First-principles data

Formula & Symmetry & Case & Theory & Volume [Å³/atom] & lab value \\
\hline
PdNb2S4Te2 & C2/m & - & HSE06+D3(BJ) & 20 & - \\
As1 Mo1 & P6$_{3}$/mmc & - & PET-OMat-S (machine-learned potential) & 16 & - \\
Hf1 Ni2 Si2 & Fmmm & - & HSE06 & 13 & - \\
Al1 Ge1 La1 & P-6m2 & - & PBEsol & 23 & Al1 Ge1 La1 (I41md): volume 23.23 Å³/atom (diffraction) \\
ordered ZrSe$_{0.5}$S$_{0.5}$ & Imma & - & vdW-DF3-opt1 & 19 & - \\
wurtzite CdSe & P6$_{3}$mc & - & PET-MAD-S 1.6 (machine-learned potential) & 29 & volume 28.05 Å³/atom (diffraction) \\
Ba1 Se3 Si1 & C2/m & - & LDA & 27 & - \\
ordered In$_{0.5}$Al$_{0.5}$P & P3m1 & at 1 GPa & mBEEF & 23 & - \\
Ge1 Ru1 & P6/mmm & - & HISS & 16 & - \\
chalcopyrite AgAlSe$_{2}$ & I-42d & - & r²SCAN & 25 & volume 23.83 Å³/atom (diffraction) \\
ZnWN2 & P63/mmc & -2.25% biaxial strain in the (10-10) plane & r²SCAN & 10 & - \\
Al1 Ge1 O3 & P-31m & - & PBEsol & 12 & - \\
Ba2 Ca1 O6 W1 & C2/m & - & PBEsol & 15 & Ba2 Ca1 O6 W1 (I4/m): volume 14.81 Å³/atom (diffraction) \\
B2 Fe1 Mn3 & Fmm2 & under biaxial strain of +2% in the (001) plane & LDA & 8 & - \\
Cd1 Cl2 F2 Rb2 & I4/mmm & - & r2SCAN+D4 & 23 & - \\
Be1 H2 & I-42d & -3.6% uniaxial strain parallel to [100] & optB86b-vdW & 8 & unstrained Be1 H2 (Ibam): volume 8.09 Å³/atom (diffraction) \\
hcp Pb & P6$_{3}$/mmc & initial space group C2/m & BEEF-vdW & 33 & volume 29.31 Å³/atom (diffraction) \\
O2 S5 Se1 Si4 & P1 & - & PBEsol & 21 & - \\
CsLi2Cl3 & P-4m2 & - & PBEsol & 25 & - \\
PdSn & Cmcm & - & BEEF-vdW & 20 & PdSn (Pnma): volume 18.74 Å³/atom (diffraction) \\
La2Co5NiCu4 & Cmmm & - & r²SCAN & 15 & - \\
Ag1 Cd1 Na1 O4 Pb1 & I-4 & - & r²SCAN & 17 & - \\
SrCaF4 & P4/mmm & - & PET-OMAD-S (machine-learned potential) & 15 & - \\
Ge4SSeTe2 & Pm & - & LDA & 24 & - \\